orthorhombic SrSi6 (space group Cmcm) was studied in PBE, where its computed band gap Eg equals 0.00 eV. fcc Au was studied in PW91, where its cell volume per atom equals 18.3 Å3/atom. Measurements on Au (Fm-3m) find a volume of 16.88 Å³/atom (293 K, diffraction). Within PBEsol, a neutral Cr vacancy (VCr) in a sheet of GeCrTe3 (30 atoms/cell) is found to have a work function φ of 5.06 eV. Within PBEsol, monoclinic ScAlIn2O6 (space group Cm) is found to have a cell volume per atom of 11.8 Å3/atom. Hf4ZrN5 (space group Immm) was studied in PET-OMat-S (machine-learned potential) (remark: without LO-TO splitting), where its maximum zone-center phonon frequency (no LO-TO splitting) equals 512 1/cm. Within PBEsol, a sheet of FeNiI4 is found to have a cell parameter a of 3.860 angstrom, a cell parameter along the b axis of 13.38 angstrom and a geometric thickness (center to center of the outermost atoms) of 3.502 angstrom. Within MACE-MPA-0 (machine-learned potential), rhombohedral In2GaAl2As5 (space group R3m) is found to have a B0 of 62 GPa. The (110) facet of β-SiC (d_slab = 4.6 Å, hydrogen termination) was studied in LDA, where its electron affinity equals 2.84 eV.